First-principles data

AgAu7 (Fm-3m, no. 225), V_Ag⁰, 32-site supercell by DFT (r2SCAN) → average DOS within approximately ±0.4 eV of the Fermi level 0.267 states/eV per atom
2H-TaS2 (P63/mmc, no. 194), 2D form, 1-layer slab by MS2 → vacuum work function 6.04 eV; vs experimental value: TaS2 (P63/mmc): work function 5.6 eV
PbZnS2 (R3m, no. 160), (11-20) face, 5.8 Å slab by DFT (r2SCAN) → ionization potential 5.54 eV
thortveitite-type Sc2Si2O7, Al_Si, 1 in every 6 substituted by DFT (PBE) → unit cell dimension a 6.443 angstrom, b lattice parameter 8.714 angstrom, c 4.825 angstrom, ⟨d⟩ from the doped site to its 4 NNs 1.777 angstrom, relative change in mean atomic volume 1.458 %
3R-GaSe, 2D form, 2L by LDA+SOC → ionization potential 5.64 eV; vs experimental value: GaSe (phase not stated): ionisation energy 5.4 eV
willemite-II Si3N4 (I-43d, no. 220) by PBEsol0 → calculated largest gap near E_F 6.066 eV, calculated electronic gap between occupied and empty levels 6.066 eV; vs experimental value: Si3N4 (amorphous): band gap 5.0 eV (298 K)
CuCrS2 (R3m), (11-20) surface, 3.5 Å film by DFT (r2SCAN) → vacuum work function 5.08 eV
MnFeGe4, (100) slab, film thickness ~9 Å by DFT (PBE) → unit cell dimension a 4.964 angstrom, b lattice parameter 5.932 angstrom, mean NN distance 2.429 angstrom, vertical height h between the lowest and highest atoms 7.783 angstrom
o-HfO2 (Pca21, no. 29), (100) face, 10.4 Å slab by DFT (PBE) → conduction band minimum below the vacuum level 3.10 eV; vs experimental value: HfO2 (phase not stated): electron affinity 2.5 eV
GaSb by DFT (PBEsol) → volume 28.5 Å³ per atom
HfZrTaSe6 (Cm, no. 8) by PBE+D3(BJ) → unit cell dimension a 18.83 angstrom, b lattice parameter 3.614 angstrom, c 6.066 angstrom, ρ 7.436 g/cm³, mean NN distance 2.628 angstrom, conventional-cell β 90.01 degrees
Mg2Zn2Cd2SSe5 (P3m1, no. 156) by DFT (PBEsol) (remark: doubtful: it includes the strain energy of another functional's geometry) → ΔH_mix relative to Mg2Zn4SSe5 (P3m1) and Mg2Cd4SSe5 (P3m1) 19.34 meV per atom
GeSb2Te4 (R3m), sheet, 1 layer by hybrid DFT (HSE06) (remark: doubtful) → conduction band minimum below the vacuum level 4.75 eV
TiIrSi2 (P21/m) by PET-MAD-S 1.6 (machine-learned potential) → Hill-averaged shear modulus G_H 70.67 GPa, E_Hill 186.3 GPa, ν_VRH 0.318, polycrystalline longitudinal sound velocity 5.516 km s⁻¹, polycrystalline shear wave velocity 2.850 km s⁻¹, θ_D from the mean sound velocity 392.9 K
LaSi2NbO8 (I-4m2) by DFT (PBE) → calculated energy band gap 2.30 eV
KCoO2 (Cmme, no. 67), Mn_Co, 1 in every 8 substituted by DFT-LDA (remark: doubtful) → net spin magnetic moment per cell 0.306 μ_B, largest on-site spin moment 2.230 μ_B
MoTe2 (P21/m), sheet, 1 layer by DFT-LDA → vacuum work function 4.73 eV; vs experimental value: MoTe2 (1T' (monoclinic), P21/m): work function 4.5 eV (film, UPS)
CoNi6 (C2/m, no. 12) by DFT-LDA → calculated energy band gap 0.00 eV
In6P5Sb (P1), neutral P-on-In antisite (site 5 of 6), 36-atom cell, from the pure elements by SevenNet-l3i5 (machine-learned potential) → ΔE_f 1.75 eV
V2CB (P4/mmm, no. 123), (110) face, 6.3 Å slab by DFT-LDA (remark: doubtful: it includes the strain energy of another functional's geometry) → surface energy σ 1.90 J/m²
Ta2WMoP4 (Cm, no. 8), V_P⁰ (next to 1 Mo, 2 Ta and 3 W), 24-site supercell by DFT (PBEsol) → average DOS within approximately ±0.4 eV of the Fermi level 0.484 states/eV per atom
CuFeOSe (P3m1, no. 156) by DFT (PBE) (remark: not the ground state) → volume 15.7 Å³ per atom
PtPdGe2 (Pmc21, no. 26), (010) face, 18.4 Å slab by BLYP → average DOS within approximately ±0.2 eV of the Fermi level 0.420 states/eV per atom
MgZnSe2 (P3m1), Cd substituting for Zn, 1 in 9 by PBE+D4 (remark: doubtful: it includes the strain energy of another functional's geometry) → energy of substitution 0.11 eV